Calculated properties

When the (110) surface of LaB5C [P4mm] (5.9 Å film) is calculated with DFT (LDA), the EA is 4.84 eV.
When Cl3HRb4(110) [#123] (film thickness 16.2 Å) is calculated with PBE+D3, the EA is 0.92 eV.
When a sheet of epsilon-InSe (1 monolayer) is calculated with hybrid DFT (HSE06), the EA is 4.04 eV. Experimentally, InSe (layered, R3m) has an electron affinity of 4.45 eV (few layers).
When a sheet of SSe3Ti2 is calculated with DFT-PBE, the EA is 5.66 eV.
We ran rSCAN on a sheet of ZnSnI6 and found that its EA is 5.27 eV.
When the (100) surface of AlVO4 [I-4m2] (5.5 Å film) is calculated with PBEsol+U, the EA is 6.11 eV.
When GeO4Sn(010) [#65] (film thickness 6.6 Å) is calculated with DFT-PBEsol, the EA is 6.38 eV.
We ran WC on α-quartz O2Si(0001) (film thickness 9.1 Å) and found that its EA is 4.17 eV. As measured, O2Si (amorphous) has an electron affinity of 0.9 eV (298 K).
We ran DFT-PBE on GeSi(010) [#25] (H-capped slab of thickness 5.9 Å) and found that its EA is 3.20 eV.
When the (11-20) surface of AlBNAs [R3m] (9.8 Å film) is calculated with DFT (r2SCAN), the EA is 3.83 eV.
When AlAs2In2Sb(11-20) [#156] (film thickness 6.5 Å) is calculated with DFT-PBEsol, the EA is 4.66 eV.
We ran DFT-PBE on B1 OZn(001) (film thickness 6.5 Å) and found that its EA is 4.53 eV. Experiment gives OZn (wurtzite, P63mc) an electron affinity of 4.35 eV.
When GeO4Si(100) [#4] (film thickness 4.4 Å) is calculated with DFT-PBE, the EA is 4.16 eV.
When BaGaLaO4(100) [#107] (film thickness 7.9 Å) is calculated with DFT-PBE, the EA is 2.30 eV.
We ran DFT (LDA) on the (100) surface of AlTaO4 [C2/m] (17.4 Å film) and found that its EA is 4.30 eV.
When a (0001) film of LiNbO3 (t ≈ 9 Å, outermost Li atoms replaced with Na) is calculated with HSE06@PBE, the EA is 0.50 eV.
We ran DFT-PBE on the (001) surface of LuTaO4 [P2/c] (5.2 Å film) and found that its EA is 3.53 eV.
When the (11-20) surface of InGaAsSb [R3m] (8.8 Å film) is calculated with HSEsol, the EA is 3.83 eV.
When ilmenite-type O3SnZn(10-11) (film thickness 8.8 Å) is calculated with DFT-PBEsol, the EA is 5.70 eV.
We ran HSE06@PBE on the (010) surface of Y2GaAlN4 [Cm] (8.7 Å film) and found that its EA is 1.87 eV.
We ran DFT-PBEsol on a sheet of GeI2 and found that its EA is 3.74 eV.
We ran DFT (LDA) on InN(110) [#216] (film thickness 5.3 Å) and found that its EA is 4.73 eV. As measured, InN (P63mc) has an electron affinity of 5.8 eV.
We ran PBE0@PBE on the (010) surface of Ga3P2As [Cm] (17.5 Å film) and found that its EA is 3.59 eV.
We ran DFT-PBEsol on wurtzite CdTe(11-20) [#186] (film thickness 6.9 Å) and found that its EA is 3.65 eV. In experiments on CdTe (F-43m), the electron affinity is 4.28 eV.